DFT results

Task: estimate the DFT (r2SCAN) result for Rh2SbO6 in P4_2/mnm.
Answer: calculated fundamental gap including spin–orbit effects 0.00 eV

Task: estimate the r2SCAN+rVV10 result for C6H9N15O4 in P-1.
Answer: V/N 9.2 Å3/atom
Experimentally, C6H9N15O4 (P-1) has a volume of 9.53 Å³/atom (102 K, diffraction).

Task: estimate the DFT (r2SCAN) result for Sc3AsSe2 in Immm.
Answer: L* value 51, CIE a* -3, CIELAB b* -11 and C* 11

Task: estimate the r2SCAN+rVV10 result for La4BiAsSe2 in P2/m.
Answer: plasma frequency ω_p 3.38 eV, square root of the mean-square Fermi velocity 5.63 ×10⁵ m/s, resistivity–mean free path product (ρλ) 25.3 ×10⁻¹⁶ Ω m², lowest Drude plasma frequency 3.24 eV, maximum plasma energy ħω_p 3.62 eV and resistivity–mean free path product along the best axis 22.4 ×10⁻¹⁶ Ω m²